HfSSe, two-dimensional (2D) nanosheet, +2.4% biaxial strain in its plane by DFT-r2SCAN => electron affinity (EA) 5.0 eV
BaCaNb2O6 (space group P4/mmm) by WC => D(E_F) 0.263 states/eV per atom
LiLaOS (space group #129) by DFT-PBE => crystallographic density D_x 4.539 g/cc, average nearest-neighbor distance 2.413 angstrom, a 4.021 angstrom, c-axis length 8.775 angstrom, mean bond length between the Li site and its 4 nearest neighbours 2.457 angstrom
Mn3HgSTe3 (space group P3m1) by PET-OMat-S (machine-learned potential) => bulk modulus B_0 34 GPa
NiRu3Si8 (space group #65) by PET-OMat-S (machine-learned potential) => modulus of rigidity (Hill average) 46.43 GPa, modulus of elasticity (Hill average) 127.1 GPa, isotropic Poisson ratio (VRH) 0.369, polycrystalline P-wave velocity 6.395 km s⁻¹, v_t (polycrystal) 2.914 km s⁻¹, Debye temperature from elastic constants 397.9 K
ordered Al0.5In0.5 (space group #123) by DFT-r2SCAN => lowest ω_opt(Γ) (< 0 if imaginary) 97.34 1/cm
V2NbMoO8 (space group Cmmm), +1% biaxial strain in the (100) plane by DFT-PBE => V/N 11 A^3/atom
Si2GeSn (space group R3m) by DFT-PBEsol => V/N 24 A^3/atom
cubic perovskite TiSrO3 by DFT-PBE => V/N 12 A^3/atom; vs measured: volume 11.85 Å³/atom (diffraction)
Sc4In2BN7 (space group #44) by DFT-PBE => theoretical minimum direct band gap 0.537 eV
MoTiNbN3 (space group #38) by DFT-r2SCAN => DOS within ~0.2 eV of E_F 0.094 states/eV per atom
ScLaS2Cl2 (space group #160), at 6 GPa by DFT-PBE => a 4.587 angstrom, c-axis length 21.86 angstrom, crystallographic density D_x 3.988 g/cc, average nearest-neighbor distance 2.658 angstrom
HfCuN2 (space group #156) by PET-MAD-S 1.6 (machine-learned potential) => modulus of rigidity (Hill average) 69.38 GPa, modulus of elasticity (Hill average) 187.4 GPa, elastic constant C11 359.2 GPa, elastic constant C12 131.9 GPa, elastic constant C13 130.1 GPa, elastic constant C33 376.6 GPa
In6P3As2Sb (space group #115) by PET-OMAD-S (machine-learned potential) => lowest ω_opt(Γ) (< 0 if imaginary) 34.91 1/cm
ordered Sn0.5Si0.5O2 (space group #5), at 4 GPa by DFT-PBEsol => first-shell O bond distance (max.) 1.900 angstrom, (V − V_0)/V_0 -16.60 %
In2B5AlN8 (space group #156) by PET-MAD-S 1.6 (machine-learned potential) => lowest ω_opt(Γ) (< 0 if imaginary) 53.89 1/cm